trigonal K3Ta2SbO9 [P-3m1]; r²SCAN+D3(BJ)-ATM; me*: 0.90 m_0
orthorhombic IrPt2Ni [Pmmm]; PET-OMat-S (machine-learned potential); cell volume per atom: 14.2 Å^3/atom
tetragonal Cs2MgPbS4 [I-42m]; HSE06; lowest ω_opt(Γ) (< 0 if imaginary): 35.36 cm⁻¹
monoclinic TaMnCrS6 [Cm]; r²SCAN; maximum spin magnetic moment on a single atom: 3.160 μ_B
trigonal Ni2CuAl2 [P3m1]; optB88-vdW; calculated energy band gap: 0.00 eV
cubic MnGa4 [Im-3m]; LDA; D(E) averaged from about 0.4 eV below to about 0.4 eV above EF: 0.367 states/eV per atom; maximum spin magnetic moment on a single atom: 1.354 μ_B; vs lab value: ordered moment = 0.8 μB (cubic PtHg4 type, for Mn, 1.5 K, neutron powder diffraction)
tetragonal CaLaPrZn [I4/mmm]; HSE06; magnetic moment: 0.57 μB per atom
TaPd2 [Immm], +1.2% biaxial strain in the (001) plane; PET-OMat-S (machine-learned potential); lowest ω_opt(Γ) (< 0 if imaginary): 111.1 cm⁻¹
NaGeO6I [P312], -3% biaxial strain in the (0001) plane; sX-LDA; cell volume per atom: 11.1 Å^3/atom
cubic Ba2TiSnO6 [Fm-3m]; HSE06 (remark: without LO-TO splitting); highest Γ-point phonon frequency: 774 cm⁻¹
monoclinic ordered Hf0.5Ti0.5Ge [P2/m]; PET-OMat-S (machine-learned potential) (remark: without LO-TO splitting); highest Γ-point phonon frequency: 275 cm⁻¹
rhombohedral InAl4P4N [R3m]; vdW-DF-C09 (remark: doubtful: it includes the strain energy of another functional's geometry); formation energy from the elements: -0.49 eV atom⁻¹
tetragonal Rb2Na2SeTe [P4mm]; MS-PBEl (remark: doubtful); reciprocal of the direction-averaged inverse hole effective mass: 1.277 m_0
SrAu2Zn [R-3m]; SevenNet-l3i5 (machine-learned potential); formation energy from the elements: -0.58 eV atom⁻¹
NiZnAl [P42/mmc]; HSE06; calculated energy band gap: 0.00 eV
MnPd2Pb [Fm-3m], +1.2% biaxial strain in the (001) plane; r²SCAN; cell volume per atom: 17.3 Å^3/atom
tetragonal Sr2Zn3Al4Si [P-4m2]; MACE-MPA-0 (machine-learned potential); cell volume per atom: 20.8 Å^3/atom
triclinic Li2MgSiSe3S [P1], same cell size and shape as Li2MgGeSe3S; HSE06; calculated energy band gap: 4.00 eV
tetragonal ScZrTi2As2 [I4mm]; HSE06; lowest ω_opt(Γ) (< 0 if imaginary): 136.0 cm⁻¹
triclinic Pt2Te2Cl3F [P1]; rVV10; cell volume per atom: 23.5 Å^3/atom
tetragonal CaScTaCu2 [I-4m2]; r²SCAN; cell volume per atom: 20.1 Å^3/atom
orthorhombic calcium magnesium oxide (CaMgO2) [Pmmn], (001) plane strained biaxially by +1.6%; PBEsol (remark: without LO-TO splitting); highest Γ-point phonon frequency: 519 cm⁻¹
BeZn2STeSe [C2]; PBEsol; formation energy from the elements: -0.61 eV atom⁻¹
tetragonal BaCu2Ga2 [I4/mmm]; SevenNet-0 (machine-learned potential); formation energy from the elements: -0.25 eV atom⁻¹
rhombohedral Al3C [R-3m]; r²SCAN; calculated energy band gap: 0.00 eV
cubic Nb6IrAl [Pm-3], same cell size and shape as W6IrAl; AM05; D(E) averaged from about 0.2 eV below to about 0.2 eV above EF: 0.871 states/eV per atom
hexagonal YZn2 [P-62m]; SevenNet-0 (machine-learned potential); lowest ω_opt(Γ) (< 0 if imaginary): 70.67 cm⁻¹
hexagonal lithium phosphide; PBEsol; ρ: 1.500 g/cm3; mean NN distance: 2.458 angstrom; lattice parameter along the a axis: 4.201 angstrom; c lattice constant: 7.505 angstrom; avg. 1NN shell distance (Li site): 2.669 angstrom; vs lab value: density = 1.43 g/cm³ (hexagonal), a = 4.264 Å (hexagonal)
HfMoS3Te [P3m1]; BEEF-vdW; formation energy from the elements: -0.85 eV atom⁻¹
LaAu2Cu2 [I4/mmm]; HSE06 (remark: without LO-TO splitting); highest Γ-point phonon frequency: 164 cm⁻¹
tetragonal CaZn3Ge [I4mm]; PBEsol; θD from elastic constants: 339.9 K
monoclinic BeAu2I3Br [Cm]; mTASK; reciprocal of the direction-averaged inverse hole effective mass: 0.397 m_0